Computed values

| Formula | Space group | Case | Functional | Remark | Result | measured |
|---|---|---|---|---|---|---|
| BaSrI₂Br₂ | Pmn2₁ | - | DFT-r2SCAN | - | density 4.916 g/cm³; mean distance to the nearest neighbour 3.330 Å; lattice constant a 4.994 Å; lattice constant b 8.648 Å; lattice constant c 9.989 Å; mean distance from Ba to its 9 nearest neighbours 3.501 Å | - |
| Bi2InTe4Cl | C2/m | - | PET-MAD-S 1.6 (machine-learned potential) | - | elastic Debye temperature 134.0 K | - |
| Co5Al4Pb | P4/mmm | - | DFT-r2SCAN | - | volume 12.4 Å³/atom | - |
| Zn₂Cd₃SSe₄ | Imm2 | - | DFT-PBEsol | - | theoretical smallest direct gap 0.782 eV | - |
| InAlPSb | P4̄m2 | - | SCAN | doubtful: it includes the strain energy of another functional's geometry | formation energy -0.28 eV/atom | - |
| TiHfNbC₃ (titanium hafnium niobium carbide) | Imm2 | - | mBEEF | - | density of states within about 0.2 eV of the Fermi level 0.256 states/eV per atom | - |
| Co₄Al₂InGe (cobalt aluminum indium germanide) | Pmmm | - | PBEsol+SOC | doubtful: it includes the strain energy of another functional's geometry | energy of mixing from Co4Al3Ge and Co4In3Ge in the Pmmm structure 34.28 meV/atom | - |
| VPd2Au | P4/mmm | +0.75% uniaxial strain along [100] | DFT (LDA) | - | density of states within about 0.2 eV of the Fermi level 0.874 states/eV per atom; mean Fermi velocity 4.148 10⁵ m/s | - |
| Fe3Se4 | Fd-3m | - | PBEsol+SOC | not the ground state | theoretical band gap 0.00 eV | Fe3Se4 (C2/m): band gap = 0 eV (metallic, no gap) |
| Sb₃Se₂ | R3̄m | - | DFT-r2SCAN | - | density of states within about 0.2 eV of the Fermi level 0.589 states/eV per atom | - |
| scheelite YNbO₄ | - | -1.5% uniaxial strain along [001] | DFT-r2SCAN | - | lattice constant a 5.212 Å; lattice constant c 10.82 Å; density 5.555 g/cm³; mean distance to the nearest neighbour 1.952 Å; shortest distance from O to its first shell of neighbours 1.874 Å; longest distance from O to its first shell of neighbours 1.874 Å | unstrained YNbO4 (fergusonite, tetragonal, I41/a): density = 5.7 g/cm³ (natural mineral); unstrained YNbO4 (scheelite, I41/a): a = 5.16, c = 10.91 Å |
| YAlO₃ perovskite | - | -0.8% biaxial strain in the (001) plane | DFT (LDA) | - | theoretical band gap 5.46 eV | - |
| intermetallic PdNiSn₄ | P4/mmm | - | HISS+SOC | - | density of states within about 0.2 eV of the Fermi level 0.242 states/eV per atom | - |
| intermetallic Zn₂InAl₂ | I4/mmm | - | HISS | - | density of states within about 0.2 eV of the Fermi level 0.228 states/eV per atom | - |
| Cu4ZnGe2 | P4/mmm | - | vdW-DF3-opt2 | - | density of states within about 0.2 eV of the Fermi level 0.255 states/eV per atom | - |
| CdI2-type SiS₂ | P3̄m1 | +1% uniaxial strain along [11-20] | r2SCAN+D3(BJ) | without LO-TO splitting | highest zone-center phonon frequency 574 cm-1 | unstrained SiS2 (bulk chain structure of edge-sharing tetrahedra, Ibam): highest zone-centre phonon = 630 cm⁻¹ (Raman) |
| Zn₄GeSe₅ | I4 | - | HSEsol | - | volume 20.0 Å³/atom | - |
| Ni2P | Fm-3m | - | OFR2 | - | volume 11.7 Å³/atom | Ni2P (P-62m): volume = 11.17 Å³/atom (diffraction) |
| Na₄HF₃ | Pm3̄m | - | DFT-PBEsol | - | lowest optical phonon at the zone centre (negative if imaginary) 138.7 cm⁻¹; mean electronic relative permittivity 2.137; long-wavelength refractive index (mean over directions) 1.462; birefringence (extraordinary less ordinary index) 0.000 | - |
| Ca₂TeF₂ | I4/mmm | - | PET-MAD-S 1.6 (machine-learned potential) | - | volume 19.6 Å³/atom | - |
| intermetallic Nb₁₀CoRh | C2/m | - | DFT-HSE06 | - | theoretical band gap 0.00 eV | - |
| NbCu2 | I4/mmm | - | DFT-r2SCAN | - | resistivity from phonons at 300 K (in the basal plane) 16.47 μΩ cm; resistivity from phonons at 300 K (along c) 23.40 μΩ cm; electron-phonon coupling constant λ 0.935; electrons' mean free path at 300 K 3.813 nm | - |
| HfTiMo₂Si₄ (hafnium titanium molybdenum silicide) | Pm | - | r2SCAN+rVV10 | - | theoretical band gap 0.00 eV | - |
| Ba2AlTaO6 | Fm-3m | +0.5% uniaxial strain along [001] | DFT-r2SCAN | without LO-TO splitting | highest zone-center phonon frequency 783 cm-1 | - |